r2SCAN gives S1 Se2 Sn4 Te1 (Cmmm) an average volume per atom of 27.6 Å³/atom.
PBEsol gives Ga2O (P63mc) an average volume per atom of 15.9 Å³/atom.
PBEsol gives Pd4 V1 W1 (P4/mmm) an average volume per atom of 14.3 Å³/atom.
r2SCAN-L predicts that BiInO3 (bismuth indate) (Cm) has an average volume per atom of 16.3 Å³/atom. Measurements on BiInO3 (Pna21) find a volume of 13.99 Å³/atom (diffraction).